DFT results

compound	symmetry	experiment	functional	ΔH$_f$ [eV atom⁻¹]
La3YO6	R-3	-	HSE06	-3.58
Ag$_3$S$_3$Sb	P2$_1$2$_1$2$_1$, no. 19	Ag3S3Sb (R3c): formation enthalpy -141 kJ/mol (at 298 K, by electromotive force measurements)	r2SCAN	-0.20
CuHg2AlS4	I-42m	-	r2SCAN	-0.58
Cu2Se3	C2/c	-	HSE06	-0.16
Sr8Fe3N8	C2/m	-	r2SCAN	-0.78
Mg$_2$N$_3$Ta	Cmc2$_1$, no. 36	-	HSE06	-1.12
AlF$_2$H	C2/c, no. 15	-	r²SCAN+rVV10	-2.60
beta-N$_4$Si$_3$	P6$_3$/m, no. 176	formation enthalpy -828 kJ/mol (powder, 298.15 K, fluorine combustion calorimetry)	r2SCAN	-1.28